Calculated properties

- ThP2C in R-3m, on the lattice of ThB2C: DFT-PBEsol softest optical mode frequency at q = 0 (negative if unstable) -500.9 cm^-1
- rhombohedral Zr2CoAuSn2 in R3m: DFT-PBEsol electron effective mass m* 1.16 m0
- V2O5, nanosheet: revPBE E_vac − E_VBM 8.50 eV
- orthorhombic SrF2 in Pnma: DFT-PBE distance from fluorine to the furthest atom in its first coordination sphere 2.621 Å
- trigonal ZrTe2 in P-3m1: r2SCAN+rVV10 volume per atom 30.9 A^3/atom
- orthorhombic CuZnAlAs2 in Pmmm: DFT (LDA) DOS at EF 0.470 states/eV per atom
- rhombohedral Y3AlN4 in R-3m: DFT-r2SCAN density ρ 5.562 g/cm3, average nearest-neighbor distance 2.334 Å, lattice parameter a 3.343 Å, cell parameter along the c axis 32.36 Å, ⟨dNN⟩ (Y site, 6-fold coordination) 2.401 Å
- monoclinic CdZnW2O8 in P2, +1.5% (100) biaxial strain: DFT-PBEsol E(ε) − E(0) 3.099 meV atom⁻¹, average in-plane stress (tensile positive) 2.998 GPa
- rhombohedral Zn4SSeTe2 in R3m: MACE-MPA-0 (machine-learned potential) K0 47 GPa
- trigonal Au5Pd3Sn8 in P-3m1, -0.75% (0001) biaxial strain: WC theoretical VBM–CBM gap 0.00 eV
- monoclinic ordered Ta0.5Nb0.5Bi in C2: DFT-PBE ⟨dNN⟩ (Bi site, 6-fold coordination) 2.892 Å
- NbWTi2O8 in Cm: DFT-PBEsol electronic density of states near the Fermi level (within about 0.4 eV) 0.235 states/eV per atom
- C15 Laves phase BaPd2 in Fd-3m: DFT-r2SCAN lattice parameter a 8.018 Å, density ρ 9.024 g/cm3, average nearest-neighbor distance 2.998 Å, minimum first-shell distance around Ba 3.324 Å, distance from barium to the furthest atom in its first coordination sphere 3.472 Å; vs lab value: a = 7.953 Å (powder)
- rhombohedral Ga4AlNAs4 in R3m: GFN1-xTB (tight binding) K0 64 GPa
- rhombohedral ordered Sn0.1Si0.9 in R3m: PET-MAD-S 1.6 (machine-learned potential) volume per atom 21.5 A^3/atom
- tetragonal IrAl2 in P4/mmm: MS2 volume per atom 16.9 A^3/atom